Simulation summary

GaSeCl (space group No. 164) by an optimally tuned hybrid with spin-orbit coupling => calculated electronic band gap 4.29 eV
CdZnGe2As4 (space group No. 82) by HSE06 => calculated electronic band gap 0.79 eV
YInN2 (space group No. 166) by HSE06 => calculated electronic band gap 2.74 eV
La6AgIn3Te2Se12 (space group No. 143) by r2SCANh => calculated electronic band gap 2.25 eV
HfNiSi (space group F-43m) by HSE06 => calculated electronic band gap 0.89 eV
BaSr4MgSiTe4 (space group No. 129) by HSE06 => calculated electronic band gap 0.00 eV
Cs2ScRe(CN)6 (space group Fm-3m) by DD-r2SCANH with spin-orbit coupling => calculated electronic band gap 3.49 eV
(PH4)Cl·3HF (space group No. 146) by evGW0 => calculated electronic band gap 9.70 eV
Cs4ZnGa2SnTe8 (space group Cc) by HSE06 => calculated electronic band gap 1.30 eV
LiAlGe2Si5As2 (space group No. 156) by HSE06 => calculated electronic band gap 0.30 eV
Ga3SbP2 (space group Imm2) by HSE06 => calculated electronic band gap 1.40 eV [measured: Ga3SbP2 (alloy, F-43m): band gap 1.7 eV (film, spectroscopic ellipsometry)]
AlGe8Sb (space group No. 160) by r2SCAN+rVV10 => calculated electronic band gap 0.00 eV
HfTa2TeO10 (space group No. 119) by HSE06 => calculated electronic band gap 1.84 eV
YbBO3 (space group C2/c) by HSE06 => calculated electronic band gap 4.66 eV
SnSi10N14 (space group No. 11) by HSE06 => calculated electronic band gap 1.97 eV
In2GaSiS3 (space group No. 164) by HSE06+D3 => calculated electronic band gap 1.40 eV
K2Na2CaP14 (space group No. 148) by HSE06 => calculated electronic band gap 2.68 eV
La3Ti2Ge4N11 (space group No. 75) by r2SCAN => calculated electronic band gap 2.75 eV
Mo4Si2P7 (space group R3m) by optB88-vdW => calculated electronic band gap 0.00 eV
ErPdHg (space group No. 189) by r2SCAN (remark: 4f levels left out) => calculated electronic band gap 0.00 eV
BaZnP2Se6 (space group P312) by HSE06 => calculated electronic band gap 2.68 eV
ZrSnO3 (space group No. 148) by HSE06 => calculated electronic band gap 3.49 eV
Be2Al2CSeS2 (space group No. 115) by HSE06 => calculated electronic band gap 2.14 eV
BaBe3O4 (space group No. 190) by HSE06 => calculated electronic band gap 5.88 eV
Sr2LaZnTe2 (space group No. 164) by r2SCAN => calculated electronic band gap 0.00 eV
TaNbWMo (space group F-43m) by r2SCAN => calculated electronic band gap 0.00 eV
LuPO4 (space group P6222) by G0W0 with spin-orbit coupling => calculated electronic band gap 8.44 eV [measured: LuPO4 (I41/amd): band gap 8.27 eV (approximate)]
GaN3 (space group No. 15) by HSE06 => calculated electronic band gap 2.20 eV
orthorhombic Sb2Se3 (space group Pnma) by r2SCAN+rVV10 => calculated electronic band gap 1.11 eV [measured: band gap 1.2 eV (300 K)]
orange HgI2 (space group P42/nmc) by HSE06 => calculated electronic band gap 2.19 eV [measured: HgI2 (tetragonal, P42/nmc): band gap 2.13 eV (300 K, direct)]
HgGaAlSiAs4 (space group No. 82) by HSE06 => calculated electronic band gap 0.92 eV
WO3 (space group No. 197) by HSE06 => calculated electronic band gap 2.96 eV [measured: WO3 (P21/c): band gap 2.62 eV]